{"compound": "Hf4VN4", "space_group": "I4/m", "system": "(100) surface, 13.8 Å film", "method": "DFT (PBEsol)", "calculated bandgap [eV]": 0.0}
{"compound": "hexagonal Zr5CSb3", "space_group": "No. 193", "system": "neutral Zr-site vacancy (17-fold site), vs. pure elements, 36 atoms/cell", "method": "DFT (PBEsol)", "E_form [eV]": 3.0}
{"compound": "orthorhombic ZnPt3La4", "space_group": "No. 25", "system": "neutral La-site vacancy (next to 3 Pt and 4 Zn), 32-atom simulation cell", "method": "r2SCAN meta-GGA", "near-Fermi-level density of states (DOS, window half-width ≈ 0.4 eV) [states/eV per atom]": 0.776}
{"compound": "trigonal Zn2TlRbSb2(11-20) surface", "space_group": "No. 164", "system": "4.5-Å-thick slab", "method": "DFT (PBEsol)", "VBM depth below vacuum [eV]": 4.1}
{"compound": "Y2RhSi2", "space_group": "P4/mbm", "method": "BLYP", "near-Fermi-level density of states (DOS, window half-width ≈ 0.2 eV) [states/eV per atom]": 0.515}
{"compound": "hexagonal W2VCN2(11-20) surface", "space_group": "No. 187", "system": "8.5-Å-thick slab", "method": "optB88-vdW", "remark": "doubtful: it includes the strain energy of another functional's geometry", "surface energy γ [J/m^2]": 3.4}
{"compound": "CsBeCl3", "space_group": "C2/m", "method": "DFT (PBEsol)", "static ε_r": 6}
{"compound": "trigonal PtZrSe2Te2", "space_group": "No. 156", "system": "Sb incorporated on the Se sublattice (next to 3 Zr), 1 in every 8 substituted", "method": "MACE-MPA-0 (machine-learned potential)", "remark": "doubtful: it includes the strain energy of another functional's geometry", "energy of substitution [eV]": 2.0}
{"compound": "V5BGe3", "space_group": "P63/mcm", "system": "Al substituting for B, 1 in 4", "method": "r2SCAN meta-GGA", "energy of substitution [eV]": 2.2}
{"compound": "tetragonal Au4PtY5(110) surface", "space_group": "No. 123", "system": "10.0-Å-thick slab", "method": "r2SCAN meta-GGA", "vacuum work function [eV]": 3.3}
{"compound": "Ba4SrIn6", "space_group": "P-6m2", "system": "Al substituting for In (10-fold site), 1 in 18", "method": "r2SCAN meta-GGA", "near-Fermi-level density of states (DOS, window half-width ≈ 0.4 eV) [states/eV per atom]": 0.648}
{"compound": "trigonal V3TiC2P2", "space_group": "No. 156", "system": "Se incorporated on the P sublattice (next to 3 Ti and 3 V), 1 in every 8 substituted", "method": "DFT (PBEsol)", "near-Fermi-level density of states (DOS, window half-width ≈ 0.4 eV) [states/eV per atom]": 0.415}
{"compound": "orthorhombic RuSrBa2O5", "space_group": "No. 71", "method": "DFT (PBEsol)", "mean interatomic distance between strontium and its 7 nearest neighbouring atoms [Å]": 2.820}
{"compound": "orthorhombic ReMo2NbS8", "space_group": "No. 25", "system": "Se incorporated on the S sublattice (next to 1 Mo and 2 Re), 1 in every 16 substituted", "method": "HSE06+D3(BJ)", "remark": "doubtful: the cells may differ in a second way, such as a distortion that only some of them made, so their differences needn't come from the stated change", "energy of substitution [eV]": 0.3}
{"compound": "monoclinic InCdAgS3(010) surface", "space_group": "No. 8", "system": "6.1-Å-thick slab", "method": "HSE06 hybrid DFT", "average nearest-neighbor distance ⟨d_NN⟩ [Å]": 2.445, "height difference between the highest and lowest nuclei in the film [Å]": 4.614, "shortest nearest-neighbor distance [Å]": 2.368}
{"compound": "monoclinic IrZr3", "space_group": "No. 5", "system": "Cu incorporated on the Ir sublattice, 1 in every 8 substituted", "method": "DFT (PBEsol)", "near-Fermi-level density of states (DOS, window half-width ≈ 0.4 eV) [states/eV per atom]": 1.132}
{"compound": "orthorhombic NiPdGeSi(100) surface", "space_group": "No. 31", "system": "10.0-Å-thick slab", "method": "DFT (PBEsol)", "surface energy γ [J/m^2]": 1.5}
{"compound": "cubic BiInAg(110) surface", "space_group": "No. 216", "system": "7.2-Å-thick slab", "method": "DFT-LDA", "remark": "doubtful: it includes the strain energy of another functional's geometry", "surface energy γ [J/m^2]": 0.6}
{"compound": "TiPtS4", "space_group": "P-3m1", "system": "neutral Pt interstitial, 24-atom cell, from the pure elements", "method": "rev-vdW-DF2", "E_form [eV]": 0.8}
{"compound": "hexagonal scandium monoselenide", "space_group": "No. 187", "method": "r2SCAN+rVV10", "cell volume per atom [A^3/atom]": 20, "observed": "ScSe (Fm-3m): volume 20.09 Å³/atom (diffraction)"}
{"compound": "tetragonal Be2GeSiP4", "space_group": "No. 82", "system": "Sb incorporated on the P sublattice, 1 in every 16 substituted", "method": "revTPSS", "calculated widest DOS gap near the Fermi level E_F [eV]": 0.690, "calculated gap between the highest occupied and lowest unoccupied levels [eV]": 0.690}
{"compound": "CsPSSe2", "space_group": "Immm", "system": "I substituting for Se, 1 in 16", "method": "HSE06 hybrid DFT", "calculated widest DOS gap near the Fermi level E_F [eV]": 1.220, "calculated gap between the highest occupied and lowest unoccupied levels [eV]": 0.000}
{"compound": "monoclinic ScNa2SbSe4", "space_group": "No. 10", "system": "Ge incorporated on the Sb sublattice, 1 in every 4 substituted", "method": "rVV10", "remark": "doubtful: it includes the strain energy of another functional's geometry", "energy of substitution [eV]": 0.4}
{"compound": "tetragonal ZnAgAu2(110) surface", "space_group": "No. 123", "system": "10.4-Å-thick slab", "method": "LDA (VWN)", "calculated bandgap [eV]": 0.0}